Hf2SrBaO6 (P4/mmm, tetragonal), at 5 gigapascals; DFT-PBE; average volume per atom 14.2 Å^3/atom
Ge2ZrTiO6 (P4mm, tetragonal); DFT (LDA); effective mass of electrons 0.44 m₀
EuFe2As2 (I4/mmm); DFT-PBE; lattice parameter a 3.978 angstrom; c-axis length 10.73 angstrom; density 8.091 g/cm³; average distance from each atom to its closest neighbor 2.487 angstrom; vs experiment: a = 3.924, c = 12.105 Å (single crystal, 295 K, single-crystal X-ray diffraction)
TiZrPb2O6 (Amm2, orthorhombic); MACE-MPA-0 (machine-learned potential); formation energy from the elements -2.52 eV atom⁻¹
Hf4C3N (R-3m, rhombohedral); DFT-PBE; mean density of states in a window of roughly ±0.2 eV centred on E_F 0.151 states/eV per atom
marcasite-type RuTe2 (Pnnm, orthorhombic); HSEsol; calculated VBM–CBM gap 1.02 eV; vs experiment: RuTe2 (phase not stated): band gap 0.25 eV
Pb2GeTe3 (P3m1, trigonal); DFT-PBEsol; density 7.799 g/cm³; average distance from each atom to its closest neighbor 3.071 angstrom; lattice parameter a 4.407 angstrom; c-axis length 22.02 angstrom; mean distance between the tellurium site and the 6 closest atoms 3.141 angstrom
TeCrO6 (Pm, monoclinic); PBE+D3(BJ); average volume per atom 14.5 Å^3/atom
beta-AlNi, at 3 gigapascals; r2SCAN+rVV10; mean density of states in a window of roughly ±0.2 eV centred on E_F 0.395 states/eV per atom; average band velocity magnitude at E_F 7.240 10⁵ m/s
Ga2Ag2SSe3 (P3m1, trigonal); r2SCAN+D4; formation energy from the elements -0.12 eV atom⁻¹
AlN, biaxial ε_∥ = +1.5%, (0001) plane; DFT-r2SCAN; ε_s 8.4; vs experiment: unstrained AlN (wurtzite, P63mc): static permittivity 9.14
HfAl2CN2 (I4/mmm, tetragonal); AM05; mean density of states in a window of roughly ±0.2 eV centred on E_F 0.028 states/eV per atom
CuPt-ordered Ga2AsSb (R3m, rhombohedral); PET-OMat-S (machine-learned potential); average volume per atom 26.9 Å^3/atom
alpha-AlLiO2, at 12 gigapascals; rigid-ion Morse (force field); average volume per atom 7.5 Å^3/atom; vs experiment: AlLiO2 (P41212) at ambient pressure: volume 10.52 Å³/atom (diffraction)
Cs3Bi2Br9 (P-3m1), +3% uniaxial strain along [1-100]; PET-MAD-S 1.6 (machine-learned potential); strain-induced change in total energy 1.416 meV/atom; σ (uniaxial, tension positive) 0.389 GPa
InSbSTe2 (R3m, rhombohedral); PET-MAD-S 1.6+D3(BJ) (machine-learned potential); lowest zone-center optical phonon frequency (negative if imaginary) 29.81 cm⁻¹
Al2SeS (P3m1), +1.5% biaxial strain in the (0001) plane; HSE06@PBE; calculated VBM–CBM gap 1.87 eV
NbHfCN (P4/mmm, tetragonal), +1.5% biaxial strain in (001), no Poisson relaxation; DFT-PBEsol; average distance from each atom to its closest neighbor 2.256 angstrom; smallest first-neighbour distance of nitrogen 2.256 angstrom; distance from N to its farthest first-shell neighbor 2.262 angstrom
trigonal Te (P3121, trigonal), biaxial ε_∥ = +2%, (0001) plane; PBE+D3+SOC; strain-induced change in total energy 3.633 meV/atom; avg. in-plane stress (+ = tension) 0.712 GPa
Ga3AsBi2 (P3m1, trigonal); revPBE; mean density of states in a window of roughly ±0.2 eV centred on E_F 0.123 states/eV per atom
MoHfS4, 2D form, strained +2.25% along both in-plane axes; DFT-PBE; calculated VBM–CBM gap 0.00 eV
Li3Ti8O16 (P-4m2), +1.5% uniaxial strain along [001]; DFT-PBEsol; mean lateral strain ε_lat -0.490 %
Ti3Al (I4/mmm); DFT-PBE; average volume per atom 16.7 Å^3/atom; vs experiment: Ti3Al (P63/mmc): volume 16.72 Å³/atom (300 K, diffraction)
Zn2CdMgO4 (Cm, monoclinic), biaxial ε_∥ = +2%, (001) plane; DFT-PBE; calculated minimum direct energy gap 0.757 eV